1. hcp Ti, ε_biax = +3% in the (0001) plane: GFN1-xTB (tight binding) cell volume per atom 19 A^3/atom [experimental value: unstrained Ti (P63/mmc): volume = 17.64 Å³/atom (diffraction)]
2. rhombohedral ordered HgSe0.5Te0.5 (#160): PET-OMAD-S (machine-learned potential) cell volume per atom 32 A^3/atom